AlTaO4 (C2/m): calculated and measured properties

Lattice thermal conductivity at 300 K
- calculated, Boltzmann equation in PET-MAD, on a structure that the potential relaxed and DFT didn't, by the Boltzmann equation in a learned potential: 16 W/(m K)
- experiment: 3.9 W/(m K) (thermal conductivity, polycrystal, 94.5% dense, 298 K, laser flash with DSC heat capacity)